{"compound": "AlN6Sc2Y3", "space_group": "#8", "system": "+1.6% biaxial strain in the (100) plane", "method": "DFT (PBEsol)", "calculated electronic band gap [eV]": 0.20}
{"compound": "GdZn3", "space_group": "#47", "method": "DFT (PBE)", "remark": "not the ground state", "magnetic moment [μ_B/atom]": 1.95}
{"compound": "GaSe", "system": "sheet", "method": "DFT (PBE)", "calculated lowest direct bandgap [eV]": 2.249}
{"compound": "Li8NiSb3", "space_group": "#193", "method": "DFT (PBE)", "largest on-site spin moment [Bohr magnetons]": 0.420}
{"compound": "BrISr", "system": "sheet", "method": "HSEsol", "calculated lowest direct bandgap [eV]": 5.516}
{"compound": "Br3Cl3Cs2Pb2", "space_group": "#115", "system": "-1% biaxial strain in the (001) plane", "method": "HSE06@PBE", "calculated electronic band gap [eV]": 2.08, "lab value": "unstrained CsPbBr1.5Cl1.5 (alloy, Pnma): band gap 2.6 eV (diffuse reflectance)"}
{"compound": "Al2B3N6Sc", "space_group": "#157", "method": "PET-MAD-S 1.6 (machine-learned potential)", "lowest q = 0 optical phonon frequency ν_opt (minus sign if imaginary) [cm-1]": 96.01}
{"compound": "Ga3InS2Se2", "space_group": "#156", "system": "-0.75% biaxial strain in the (0001) plane", "method": "PBE0", "calculated lowest direct bandgap [eV]": 2.681}